We ran HSE06 on alpha-cristobalite SiO2 (P41212) (+1% uniaxial strain along [001]) and found that its computed lowest direct band-gap energy E_dir is 7.379 eV, its total energy per atom referenced to zero strain is 0.218 meV/atom and its tension-positive uniaxial stress is 0.510 GPa. When unstrained SiO2 (P42/mnm) is measured, the optical gap is 8.75 eV (single crystal, 290 K, optical absorption threshold).

We ran DD-r²SCANH on NaInS₂ (R3̄m) and found that its computed lowest direct band-gap energy E_dir is 3.527 eV.

We ran HSE06 on CdSnP2 (I-42d) (on the lattice of CdGeP2) and found that its computed lowest direct band-gap energy E_dir is 1.660 eV. In experiments on unstrained CdSnP2 (chalcopyrite, I-42d), the band gap is 1.17 eV (298 K, direct).

When monoclinic tungsten trioxide (P2₁/c) (+3% axial strain along [010] at fixed cross-section) is calculated with HSE06, the computed lowest direct band-gap energy E_dir is 2.956 eV, the total energy per atom referenced to zero strain is 4.820 meV/atom and the tension-positive uniaxial stress is 4.054 GPa. Experimentally, unstrained WO3 (P21/c) has a smallest direct gap of 3.5 eV (direct optical gap, photoelectrochemical).